| formula | symmetry | system | lab value | method | result |
|---|---|---|---|---|---|
| CaAu4P2 | R-3m | - | - | PBEsol | formation energy -0.3 eV per atom |
| Rb3SeO4F | I4/mcm | - | - | SevenNet-0 (machine-learned potential) | bulk modulus 24 GPa |
| Cu6CoNi | P-6m2 | - | - | PET-OMat-S (machine-learned potential) | elastic constant C44 44.59 GPa; Poisson's ratio (Hill average) 0.335; longitudinal speed of sound in a polycrystal 5.095 km/s; transverse speed of sound in a polycrystal 2.539 km/s; elastic Debye temperature 375.5 K |
| ordered CdS0.2Se0.2Te0.6 | R3m | R3m order with 29% unlike pairs | - | HSE06 | calculated band gap 1.0 eV |
| ScAlO3 | R-3c | - | - | r²SCAN | hole mass (harmonic mean over directions) 0.935 m_e |
| WMn2Ni | P4/mmm | - | - | PBEsol+SOC | density of states within about 0.2 eV of the Fermi level 0.872 states/eV per atom; largest spin moment on one atom 0.852 μB; largest orbital moment on one atom, in size 0.010 μB |
| CdTe | I4/mmm | - | CdTe (F-43m): volume 34.01 Å³/atom (diffraction) | LDA | volume 29 Å³ per atom |
| CdSiCl6 | R-3 | - | - | DD-r2SCANH | calculated band gap 4.7 eV |